First-principles data

monoclinic PtNiGeSi (P21/m, #11), ε_[010] = -1.5%, uniaxial | r2SCAN meta-GGA | density of states within about 0.2 eV of the Fermi level 0.348 states/eV per atom | energy relative to the unstrained cell 1.310 meV/atom | uniaxial stress, positive in tension -2.042 GPa
rhombohedral WTi3 (R-3m, #166) | r2SCAN meta-GGA | density of states within about 0.2 eV of the Fermi level 1.703 states/eV per atom | mean Fermi velocity 2.783 10⁵ m/s
Au3Ge (Fm-3m), at 15 GPa | DFT-LDA (remark: doubtful: the result may owe much to the strain of another method's geometry) | density of states within about 0.2 eV of the Fermi level 0.171 states/eV per atom | mean Fermi velocity 12.29 10⁵ m/s
antifluorite Mg2Sn (Fm-3m, #225), at a pressure of 0.5 GPa | DFT-LDA | density of states within about 0.2 eV of the Fermi level 0.070 states/eV per atom
tetragonal CoRuCuAl (I-4m2, #119) | DFT (PBEsol) | density of states within about 0.2 eV of the Fermi level 0.996 states/eV per atom | mean Fermi velocity 2.256 10⁵ m/s | spin polarisation near the Fermi level -18.79 % | largest spin moment on one atom 1.228 μB
HfWB (P3m1), on the lattice of HfWC | r2SCAN meta-GGA | density of states within about 0.2 eV of the Fermi level 0.681 states/eV per atom | mean Fermi velocity 3.742 10⁵ m/s | shear modulus (Hill average) 64.24 GPa | Young's modulus (Hill average) 177.1 GPa | elastic constant C11 446.9 GPa | elastic constant C12 118.9 GPa
MoHf3N4 (R-3m), at 1.5 GPa | r²SCAN+D3(BJ) | density of states within about 0.2 eV of the Fermi level 0.398 states/eV per atom
alpha-Ca | DFT (PBEsol) | density of states within about 0.2 eV of the Fermi level 1.290 states/eV per atom | mean Fermi velocity 3.647 10⁵ m/s | shear modulus (Hill average) 8.07 GPa | Young's modulus (Hill average) 21.07 GPa | elastic constant C11 22.87 GPa | elastic constant C12 15.63 GPa; vs experimental value: shear modulus 8 GPa, Young's modulus 19.6 GPa (fcc, 300 K, annealed), C11 27.8 GPa (inelastic neutron scattering), C12 18.2 GPa
Hf2Ti3N5 (C2/m), +2.25% uniaxial strain along [001], other dimensions held | rSCAN | density of states within about 0.2 eV of the Fermi level 0.387 states/eV per atom
Ba2BiNbO6 (P4/mmm), at 16 GPa | PW91 (remark: doubtful) | density of states within about 0.2 eV of the Fermi level 0.131 states/eV per atom
rock salt InTe, at a pressure of 6 GPa | PBE+D3 | density of states within about 0.2 eV of the Fermi level 0.413 states/eV per atom
tetragonal AuTlSe2 (I-4m2, #119) | DFT (PBEsol) | density of states within about 0.2 eV of the Fermi level 0.699 states/eV per atom | mean Fermi velocity 4.360 10⁵ m/s